Computed values

1. CuLu3O6 (No. 2): HSE12 calculated smallest direct gap 3.037 eV
2. AgLaLi2P2 (No. 164), +1.5% uniaxial strain along [0001]: TASK calculated smallest direct gap 1.126 eV
3. Be4CdS4Se (No. 119): PBEsol calculated smallest direct gap 2.606 eV
4. YAgS2 (P3m1): r²SCANh calculated smallest direct gap 3.358 eV
5. CsO8S2Y (No. 164), on the lattice of CsScS2O8: HSE06 calculated smallest direct gap 7.053 eV
6. Al2BGaP4 (No. 156), +1.5% biaxial strain in the (0001) plane, other dimensions held: DD-r²SCANH calculated smallest direct gap 1.463 eV
7. Au4Cs3Na (No. 221): B3PW91 calculated smallest direct gap 1.974 eV
8. MgO2Zn (No. 141), -2.25% biaxial strain in the (001) plane: AM05 calculated smallest direct gap 3.165 eV [experiment: MgO2Zn (alloy, P63mc): band gap = 4.5 eV (film)]
9. chalcopyrite silver indium ditelluride, -0.8% biaxial strain in the (100) plane: GW (G0W0@HSE06) calculated smallest direct gap 1.098 eV [experiment: unstrained AgInTe2 (I-42d): smallest direct gap = 1.12 eV (300 K, absorption)]
10. AlBN2 (No. 160): DD-r²SCANH calculated smallest direct gap 6.010 eV
11. In3GaP3As (R3m): SOGGA calculated smallest direct gap 0.153 eV
12. S2Se2SiSn (No. 5): DD-PBE0 calculated smallest direct gap 3.077 eV
13. Na2YKI5Br (P1), on the lattice of Na2YAgI5Br: HSE06 calculated smallest direct gap 4.503 eV
14. Al2As3Ga2P (No. 42): r²SCAN0 calculated smallest direct gap 2.961 eV
15. Cd2Mg2SeTe3 (No. 42): CAM-B3LYP calculated smallest direct gap 4.691 eV
16. GaN2Sc (No. 166), +2% uniaxial strain along [0001]: HSE06 calculated smallest direct gap 4.034 eV